Computed values

According to r²SCAN, monoclinic SrHf(BO3)2 (P2_1/m) has a mean atomic volume of 11.3 A^3/atom.

At the GGA-PBE level, HgSe (Pnma) shows a mean atomic volume of 31.9 A^3/atom. In the lab, HgSe (F-43m) shows a volume of 28.07 Å³/atom (diffraction).

At the r2SCAN+rVV10 level, VMnNi2Sb2 (R3m) shows a mean atomic volume of 16.7 A^3/atom.

At the r2SCAN+rVV10 level, orthorhombic CsKBiAs (P2_12_12_1) shows a mean atomic volume of 39.5 A^3/atom.

According to r²SCAN, monoclinic Y2Rh3Si5 (C2/c) has a mean atomic volume of 16.3 A^3/atom.

According to HSEsol, Li3BiF6 (P63/m) has a mean atomic volume of 11.9 A^3/atom.

At the GGA-PBE level, rhombohedral Ce2SbP (R-3m) shows a mean atomic volume of 28.2 A^3/atom.

At the r2SCAN+rVV10 level, orthorhombic NaIn4Br5 (Cmcm) shows a mean atomic volume of 30.9 A^3/atom.